Computed values

GeMn2F6 in P-31m, no. 162
functional: HSE
density: 3.910 g/cm³
avg. NN distance r_NN: 2.146 Å
length of lattice vector a: 5.535 Å
c-axis length: 4.745 Å
avg. NN distance at the Ge site (6 neighbors): 2.278 Å

Sn2HfPbO6 in R3
functional: HSE
remark: doubtful: it includes the strain energy of another functional's geometry
E_form: -1.78 eV per atom

Nb3Co2Cu in P4/mmm, no. 123
functional: r²SCAN
density: 8.985 g/cm³
avg. NN distance r_NN: 2.661 Å
length of lattice vector a: 2.751 Å
c-axis length: 11.24 Å
avg. 1NN shell distance (Nb site): 2.829 Å

ZrC12 in Fm-3m, on the lattice of ZrB12
functional: GGA-PBEsol
calculated band gap E_g: 0.00 eV

CuGeO3 in R3c, no. 161
functional: r²SCAN
V/N: 9.5 Å^3/atom
experiment: CuGeO3 (Pmma): volume 11.98 Å³/atom (diffraction)

Ca4O2TeSe in Amm2, no. 38
functional: r²SCAN
electron effective mass m*: 0.38 mₑ

Pb4CdTe5 in I4/mmm, -2% biaxial strain in the (001) plane
functional: HSE
V/N: 32.1 Å^3/atom

NaLiSnTeO6 in R3, no. 146
functional: HSE06+BSE
median optical transition energy: 9.013 eV

ScCo2Al5 in I4/mmm, no. 139
functional: GGA-PBEsol
density: 4.335 g/cm³
avg. NN distance r_NN: 2.482 Å
length of lattice vector a: 3.954 Å
c-axis length: 14.59 Å
avg. NN distance at the Sc site (12 neighbors): 2.897 Å

LaYTi2O6 in P4/mmm, on the lattice of LaYSc2O6
functional: r²SCAN
density of states N(E) averaged over approximately E_F ± 0.2 eV: 0.482 states/eV per atom

Sc2FeVO6 in R3
functional: r²SCAN
E_form: -2.94 eV per atom

Ti3VO8 in Immm, no. 71
functional: HSE
E_form: -3.03 eV per atom

Li7NbO6 in R3, -1% biaxial strain in the (11-20) plane
functional: r²SCAN
calculated band gap E_g: 4.27 eV

cubic Laves phase ErAl2, biaxial ε_∥ = +2.4%, (001) plane
functional: GGA-PBEsol
density: 6.007 g/cm³
avg. NN distance r_NN: 2.921 Å
shortest center-to-vertex distance in the Er coordination polyhedron: 3.219 Å
maximum first-shell Er–neighbour separation r_max: 3.413 Å
lattice strain perpendicular to the (001) planes: -0.897 %
experiment: unstrained ErAl2 (Fd-3m): density 6.203 g/cm³ (X-ray density)

CO in Pnma, no. 62, pressurized to 1 GPa
functional: DFT-LDA
electron effective mass m*: 1.29 mₑ

CsIBr6 in C2/m, no. 12
functional: r²SCAN
calculated direct gap E_g,dir: 1.333 eV

SnCdSeTe in P2_1/m, no. 11, lattice fixed to that of SnGeSeTe
functional: r2SCAN+rVV10
density of states N(E) averaged over approximately E_F ± 0.2 eV: 0.102 states/eV per atom

Cu2AlBS4 in C2
functional: HSE
calculated band gap E_g: 3.05 eV

TaCu2Al in P6_3/mmc, no. 194
functional: r²SCAN
E_form: -0.05 eV per atom

ScNbN2 in P3m1
functional: BLYP
remark: doubtful: it includes the strain energy of another functional's geometry
E_form: -1.62 eV per atom

BaSr3O8 in Pmm2
functional: GGA-PBEsol
strong-absorption onset (α = 10 μm⁻¹): 5.424 eV
power reflection coefficient at 589 nm: 8.639 %
refractive index at 589 nm: 1.833
absorption index k at 589 nm: 0.000
refractive index at 193 nm: 2.174
absorption index k at 193 nm: 0.314

Fe6CoPt2Mn in P4mm, no. 99
functional: GGA-PBEsol
V/N: 11.9 Å^3/atom

Au2AlBO4 in I-4, no. 82
functional: TPSS
remark: doubtful: it includes the strain energy of another functional's geometry
E_form: -1.39 eV per atom

Nb2Al3 in Cmcm, no. 63
functional: r²SCAN
density: 5.410 g/cm³
avg. NN distance r_NN: 2.653 Å
length of lattice vector a: 2.867 Å
lattice parameter b: 25.81 Å
c-axis length: 4.426 Å
avg. 1NN shell distance (Al site): 2.572 Å

NpIr2Si2 in P4/nmm, +2.25% uniaxial strain along [001], other dimensions held
functional: vdW-DF-cx
remark: not the ground state
net magnetic moment μ: 0.69 μB per atom

Ni5GaP in P4/mmm, +1.6% biaxial strain in the (100) plane, other dimensions held
functional: r2SCAN+rVV10
density of states N(E) averaged over approximately E_F ± 0.2 eV: 0.177 states/eV per atom
total energy per atom referenced to zero strain: 8.165 meV/atom
mean in-plane normal stress in the tension-positive convention: 6.995 GPa

Hf5ZrO3 in R3, no. 146
functional: MACE-MPA-0 (machine-learned potential)
remark: without LO-TO splitting
highest optical phonon frequency at Γ: 322 cm^-1

NiAgBr6 in C2/m, no. 12, lattice fixed to that of PdAgBr6
functional: optB88-vdW
calculated band gap E_g: 0.00 eV

Cr4NiGaC2 in P-6m2, no. 187, +1.5% axial strain along [11-20] at fixed cross-section
functional: GGA-PBEsol
density of states N(E) averaged over approximately E_F ± 0.2 eV: 1.031 states/eV per atom
total energy per atom referenced to zero strain: 2.617 meV/atom
applied uniaxial stress (σ > 0 for tension): 5.416 GPa

NbFe2Si in Fm-3m
functional: vdW-DF2
minimum optical phonon frequency ω_min at the Γ point (imaginary modes negative): 197.9 cm^-1
power reflection coefficient at 589 nm: 62.67 %
refractive index at 589 nm: 5.854
absorption index k at 589 nm: 3.968
refractive index at 193 nm: 1.668
absorption index k at 193 nm: 2.125

TiCu2Al in P4/mmm, no. 123
functional: GGA-PBEsol
second-order elastic constant C13: 119.3 GPa
second-order elastic constant C33: 183.7 GPa
second-order elastic constant C44: 109.3 GPa
maximum spin magnetic moment on a single atom: 0.521 Bohr magnetons
polycrystalline Poisson's ratio ν (Hill average): 0.293
longitudinal acoustic velocity (polycrystalline average): 5.994 km/s

Rh7Ag in Fm-3m, no. 225, biaxial ε_∥ = +1.2%, (001) plane
functional: GGA-PBEsol
density of states N(E) averaged over approximately E_F ± 0.2 eV: 1.590 states/eV per atom
total energy per atom referenced to zero strain: 4.520 meV/atom
mean in-plane normal stress in the tension-positive convention: 4.157 GPa